Calculations on Ni2AgAl4 (space group #166) with DFT (PBEsol) yield an incompressibility of 102 GPa.
Calculations on NaRuS2 (space group #164) with r2SCAN meta-GGA yield an enthalpy of formation of -0.76 eV atom⁻¹.
With EAM (force field), we obtain for MgCo2Pd9 (space group #139) (remark: without LO-TO splitting) a highest Γ-point phonon frequency of 383 1/cm.
Calculations on K2CP2 (space group #12) with LAK yield a V/N of 28.8 Å³ per atom.
Calculations on alpha-oxygen (space group #12) (biaxially strained by -3% in the (100) plane) with rVV10 (remark: doubtful) yield a directional harmonic mean hole mass ⟨1/mh*⟩⁻¹ of 4.405 m₀.
Calculations on Sc3RuCoGa4 (space group #174) (biaxially strained by -1.6% in the (0001) plane) with DFT (PBEsol) yield a V/N of 15.8 Å³ per atom.
With r2SCAN meta-GGA, we obtain for Cd2SnGeP4 (space group #1) (remark: doubtful: it includes the strain energy of another functional's geometry) an enthalpy of formation of -0.12 eV atom⁻¹.
Calculations on HfRhIn5 (space group #123) with MACE-MPA-0 (machine-learned potential) yield a shear modulus (VRH average) of 32.73 GPa, an E_VRH of 86.37 GPa, a C11 of 120.8 GPa, a C12 of 50.05 GPa, a C13 of 64.81 GPa and a C33 of 117.5 GPa.
Calculations on ordered Hf0.25Zr0.75O2 (space group #12) with AM05 (remark: doubtful) yield an electron effective mass of 0.77 m₀.
With r2SCAN meta-GGA, we obtain for Y4CoCuS2 (space group Amm2) a first-shell Cu bond distance (max.) of 2.476 Å.
With LAK, we obtain for germanium carbide (space group #156) (under an applied pressure of 6 GPa) a theoretical bandgap energy of 2.69 eV.
With PET-OMat-S (machine-learned potential), we obtain for Ta8Sn (space group #139) a C44 of 83.13 GPa, a polycrystalline Poisson's ratio ν (Hill average) of 0.352, an aggregate compressional wave velocity VP of 3.967 km s⁻¹, a transverse elastic wave velocity in the polycrystal of 1.897 km s⁻¹ and a θD from elastic constants of 239.4 K.
With DFT-LDA, we obtain for AlB2-type chromium diboride a N(E) within ~0.2 eV of EF of 0.888 states/eV per atom, an average vF of 2.885 10⁵ m/s and a largest local spin magnetic moment μ_spin of 0.000 μ_B. Experimentally, it has an ordered moment of 0.5 μB (for Cr, in a cycloidal order, by neutron scattering, on a very thin sample).
Calculations on Ca2LaScCu2Se6 (space group #6) with SevenNet-l3i5 (machine-learned potential) yield a V/N of 24.4 Å³ per atom.
Calculations on GaAl3P3As (space group #156) with PBEsol+D3(BJ) yield a shear modulus (VRH average) of 43.17 GPa, an E_VRH of 111.2 GPa, a C11 of 151.8 GPa, a C12 of 62.40 GPa and a C13 of 46.28 GPa.
With SevenNet-l3i5 (machine-learned potential), we obtain for In7PBi4Sb2 (space group #160) a minimum optical phonon frequency ω_min at the Γ point (imaginary modes negative) of 14.58 1/cm.